With PET-OMat-S (machine-learned potential), we obtain for CaCu5-type lanthanum pentanickel a formation energy of -0.28 eV/atom. Experimentally, it has a formation enthalpy of -0.2788 eV/atom (298 K, Al solution calorimetry).
Calculations on Ba<sub>2</sub>BiSbO<sub>6</sub> in Fm-3m (-1.2% biaxial strain in the (001) plane) with PBEsol+D3 yield an electron effective mass of 0.29 m_e.
Calculations on ordered In<sub>0.75</sub>Ga<sub>0.25</sub>Se in P3m1 (+2% biaxial strain in the (0001) plane, other dimensions held) with PBE+D3(BJ) yield an energy relative to the unstrained cell of 5.684 meV/atom and a mean in-plane stress, positive in tension of 1.583 GPa.
With PBE, we obtain for half-Heusler ScNiBi a lattice constant a of 6.250 Å, a density of 8.505 g/cm³, a mean distance to the nearest neighbour of 2.706 Å, a shortest distance from Bi to its first shell of neighbours of 2.706 Å and a longest distance from Bi to its first shell of neighbours of 2.706 Å. In the lab, it shows a = 6.19 Å (half-Heusler (MgAgAs type), single crystal, X-ray diffraction).
Calculations on AlBN2 in R3m (+2% biaxial strain in the (0001) plane, other dimensions held) with r²SCAN yield an energy relative to the unstrained cell of 11.64 meV/atom and a mean in-plane stress, positive in tension of 11.46 GPa.
With LDA, we obtain for ErZnPb in F-43m (+1.5% biaxial strain in the (001) plane) (remark: not the ground state) a density of states within about 0.2 eV of the Fermi level of 5.425 states/eV per atom, a mean Fermi velocity of 0.362 10⁵ m/s, a spin polarisation near the Fermi level of -95.69 % and a largest spin moment on one atom of 2.291 μB.
With PBE0, we obtain for Cu<sub>2</sub>AlGaS<sub>4</sub> in I-4 (-2% biaxial strain in the (001) plane) a theoretical smallest direct gap of 3.194 eV.
Calculations on Sn<sub>5</sub>Ge<sub>7</sub> in P3 (+1.2% shear strain between [0001] and [11-20]) with PBE yield a theoretical band gap of 0.00 eV.